Al7N3Sb2As2 (space group P1, no. 1) | SevenNet-l3i5 (machine-learned potential) | volume per atom: 18 Å^3/atom
YRh2GaGe (space group P4/nmm, no. 129) | PBEsol | volume per atom: 17 Å^3/atom
CaEu2Al6Ge6 (space group P-31m, no. 162) | PBEsol | volume per atom: 21 Å^3/atom
A15 Nb3Si, -0.75% biaxial strain in the (001) plane | PBEsol | volume per atom: 16 Å^3/atom [expt.: unstrained Nb3Si (Pm-3m): volume 18.79 Å³/atom (diffraction)]
W2VSe6 (space group Cm, no. 8) | rev-vdW-DF2 | volume per atom: 20 Å^3/atom
WPS5 (space group C2/c, no. 15) | PBEsol | volume per atom: 21 Å^3/atom
HfVSe3Te (space group Pm, no. 6) | rVV10 | volume per atom: 25 Å^3/atom
NaYSSe (space group R3m, no. 160) | r²SCAN | volume per atom: 24 Å^3/atom